[DFT (PBEsol)] delafossite ScCuO2 (R-3m, rhombohedral), +3% biaxial strain parallel to (11-20) (remark: doubtful): hole effective mass (harmonic mean over directions) = 0.952 m_0
[DFT (PBEsol)] MgZrCoRh (P-42m, tetragonal), in the unit cell of MgZrRuRh: bulk modulus B0 = 122 GPa
[rMS-RPBEl] RbAgSiF6 (P312, trigonal): heat of formation = -2.53 eV per atom
[HSE06 hybrid DFT] PbZn3Te4 (R3m, rhombohedral): calculated energy gap = 1.18 eV
[r2SCAN meta-GGA] Na4BaAs2 (R-3m, rhombohedral), +1% biaxial strain parallel to (10-10): average volume per atom = 27.3 Å^3/atom
[BEEF-vdW] ZnIrH6 (R-3, rhombohedral): density of states N(E) averaged over approximately EF ± 0.2 eV = 0.211 states/eV per atom
[AM05] Ni8AuInSn2 (P3m1, trigonal), pressurized to 4 GPa: density of states N(E) averaged over approximately EF ± 0.4 eV = 0.909 states/eV per atom
[r2SCAN meta-GGA] Mg2AgO6Cl (R3): average volume per atom = 12.8 Å^3/atom
[optPBE-vdW] Si3N (Cmmm): heat of formation = 0.52 eV per atom
[MACE-MPA-0 (machine-learned potential)] InSbSe2 (P4/mmm, tetragonal): heat of formation = -0.25 eV per atom
[r²SCAN+D3(BJ)] C4H6N4O3S2 (P-1): length of lattice vector a = 5.238 Å, unit-cell parameter b = 8.815 Å, lattice parameter c = 9.225 Å, volumetric mass density = 1.857 g cm⁻³, mean distance to the closest neighbouring atom = 1.223 Å; vs lab value: a = 5.318, b = 9.065, c = 9.43 Å (single crystal, single-crystal X-ray diffraction, on the paper's own axes)
[TASK] L10 VRh, [100] axis strained uniaxially by +2%: density of states N(E) averaged over approximately EF ± 0.2 eV = 1.034 states/eV per atom, ⟨vF⟩ = 4.535 10⁵ m/s